First-principles data

Task: estimate the PBEsol result for Fe2PtNi in Pmmm.
Answer: magnetic moment 1.62 μB/atom

Task: estimate the PET-OMAD-S (machine-learned potential) result for InAl2AsSb2 in P3m1 (on the lattice of GaAl2AsSb2).
Answer: shear modulus (VRH average) 23.26 GPa, VRH Young's modulus 62.56 GPa, C11 99.68 GPa, C12 51.68 GPa, C13 45.85 GPa and C33 120.0 GPa

Q: What does SCAN give for hexagonal RuIr in P-6m2, hexagonal ((10-10) in-plane biaxial strain of +1%)?
A: The density of electronic states g(E) within roughly 0.2 eV on either side of the Fermi level is 0.828 states/eV per atom and the mean Fermi speed is 5.832 10⁵ m/s.

Task: estimate the r2SCAN result for orthorhombic ordered Zr0.5Ti0.5Ge in Pmmn, orthorhombic.
Answer: density of electronic states g(E) within roughly 0.4 eV on either side of the Fermi level 0.406 states/eV per atom

Q: What does rev-vdW-DF2 give for monoclinic AlBN2 in Pm, monoclinic ((001) in-plane biaxial strain of +2.4%)?
A: The mean atomic volume is 9.9 Å3/atom.

Q: What does PBE give for 2H-CuInO2 in P63/mmc, hexagonal (remark: without LO-TO splitting)?
A: The highest Γ-point phonon frequency is 676 cm^-1.
Measurements on CuInO2 (3-layer polytype, R-3m) find a highest zone-centre phonon of 678 cm⁻¹ (powder, Raman).

Q: What does PBEsol give for monoclinic YLaTaNbO8 in P2, monoclinic?
A: The mean atomic volume is 12.8 Å3/atom.

Q: What does PBE0@PBE give for monoclinic In2GeSiO7 in Cm, monoclinic (+0.75% uniaxial deformation along [100])?
A: The calculated band gap Eg is 4.98 eV.

Q: What does PBE give for trigonal ordered Ga0.5Al0.5As in P3m1, trigonal?
A: The mean atomic volume is 23.9 Å3/atom.

Task: estimate the optB88-vdW result for cubic PbZrO3 in Pm-3m, cubic (with the lattice vectors of PbTiO3).
Answer: shear modulus (VRH average) 117.0 GPa, VRH Young's modulus 312.4 GPa, C11 608.4 GPa, C12 168.5 GPa and C44 74.56 GPa

Q: What does LDA give for GaIn3O6 in Cm (+2.4% biaxial strain in the (001) plane) (remark: doubtful)?
A: The hole eff. mass (directional harmonic avg.) is 1.948 m_e.

Task: estimate the rev-vdW-DF2 result for Ni2TlS2 in I4/mmm.
Answer: density of electronic states g(E) within roughly 0.2 eV on either side of the Fermi level 0.936 states/eV per atom

Task: estimate the PBE result for scheelite LaNbO4 ((001) in-plane biaxial strain of +0.5%) (remark: without LO-TO splitting).
Answer: highest Γ-point phonon frequency 780 cm^-1
Experiment gives LaNbO4 (C2/c) a highest zone-centre phonon of 803 cm⁻¹ (at room temperature, by Raman spectroscopy, on a polycrystal).

Task: estimate the PBE result for orthorhombic AgCuAs2S2 in Pmn21, orthorhombic ((001) in-plane biaxial strain of +1%).
Answer: density of electronic states g(E) within roughly 0.4 eV on either side of the Fermi level 0.103 states/eV per atom, energy relative to the unstrained structure 0.909 meV per atom and average in-plane stress (σxx + σyy)/2 (tensile > 0) 0.648 GPa

Task: estimate the SevenNet-0 (machine-learned potential) result for monoclinic PdNiGe2 in P21/c, monoclinic ((001) in-plane biaxial strain of -1.5%).
Answer: energy relative to the unstrained structure 1.800 meV per atom and average in-plane stress (σxx + σyy)/2 (tensile > 0) -1.262 GPa

Q: What does PET-OMAD-S (machine-learned potential) give for monoclinic Al3Sn in C2/m, monoclinic?
A: The mean atomic volume is 19.2 Å3/atom.

Q: What does PW91 give for triclinic GaAlInP3 in P1, triclinic (remark: doubtful: it includes the strain energy of another functional's geometry)?
A: The energy measured from that of the P3m1 ordering with an unlike-pair fraction of 33% is -9.412 meV per atom.

Q: What does PBE give for rhombohedral TlCrS2 in R3m, rhombohedral?
A: The mean atomic volume is 22.0 Å3/atom.
When it is measured, the volume is 19.80 Å³/atom (diffraction).

Task: estimate the AM05 result for FeB-type TiSi (-1.5% uniaxial deformation along [001]).
Answer: calculated band gap Eg 0.00 eV
In experiments on unstrained TiSi (Pnma), the band gap is 0 eV (metallic, no gap).

Task: estimate the PBE result for rhombohedral ordered InP0.5As0.5 in R3m, rhombohedral ((11-20) in-plane biaxial strain of +2.4%).
Answer: strain perpendicular to the (11-20) plane -1.434 %

Task: estimate the r2SCAN result for orthorhombic Zn2CdS3 in Cmc21, orthorhombic.
Answer: formation energy per atom -0.92 eV/atom

Task: estimate the PBE0 result for rhombohedral BaTiO3 (uniaxial strain ∥ [0001]: -4.5%, transverse dimensions constant).
Answer: calculated band gap Eg 4.02 eV
Measurements on unstrained BaTiO3 (tetragonal, P4mm) find a band gap of 3.3 eV.

Task: estimate the HSE06@PBE result for cubic ordered Ba0.5Sr0.5HfO3 in Fm-3m, cubic (-3.6% (001) biaxial strain, out-of-plane dimension fixed).
Answer: calculated band gap Eg 5.47 eV

Task: estimate the AM05+U result for sulvanite-type Cu3NbS4.
Answer: mean atomic volume 20.4 Å3/atom
In the lab, it shows a volume of 20.80 Å³/atom (294 K, diffraction).

Q: What does PBE give for trigonal K2CoNiO4 in P-3m1, trigonal?
A: The highest spin moment of any atom is 0.766 Bohr magnetons.

Q: What does SevenNet-0 (machine-learned potential) give for tetragonal ordered Hf0.5Ti0.5N in P4/mmm, tetragonal?
A: The formation energy per atom is -1.78 eV/atom.

Task: estimate the RPBE result for Ta3AlC2 in P63/mmc.
Answer: calculated band gap Eg 0.00 eV

Q: What does PBEsol give for alpha-NiS in P63/mmc, hexagonal (+2% (0001) biaxial strain, out-of-plane dimension fixed)?
A: The average distance from each atom to its closest neighbor is 2.373 Å, the min. S–1NN distance is 2.373 Å and the maximum first-shell S–neighbour separation r_max is 2.373 Å.

Q: What does PBE give for orthorhombic FeNi3 in Cmmm, orthorhombic?
A: The density of electronic states g(E) within roughly 0.2 eV on either side of the Fermi level is 1.023 states/eV per atom, the mean Fermi speed is 2.840 10⁵ m/s, the degree of spin polarisation around EF is -68.54 % and the highest spin moment of any atom is 2.677 Bohr magnetons.
Measurements on FeNi3 (Cu3Au type, Pm-3m) find an ordered moment of 2.97 μB (for Fe, ordered, neutron diffraction).

Task: estimate the PBEsol result for monoclinic NbMoPt4Si6 in Pm, monoclinic (-0.5% uniaxial deformation along [010]).
Answer: unit-cell edge length a 5.477 Å, length of lattice vector b 3.513 Å, lattice parameter c 9.209 Å, crystal density 10.66 g/cm3, average distance from each atom to its closest neighbor 2.442 Å and min. Si–1NN distance 2.393 Å

Task: estimate the HSEsol result for orthorhombic Zn3S2Se in Imm2, orthorhombic.
Answer: calculated band gap Eg 2.86 eV

Task: estimate the PBE result for hexagonal Y2O3 in P6/mmm, hexagonal (starting from the P-62m structure).
Answer: crystal density 4.004 g/cm3, average distance from each atom to its closest neighbor 2.298 Å, unit-cell edge length a 5.952 Å, lattice parameter c 3.053 Å and shortest interatomic distance involving Y 2.298 Å
In experiments on Y2O3 (cubic, Ia-3), the density is 5.03 g/cm³ (theoretical density).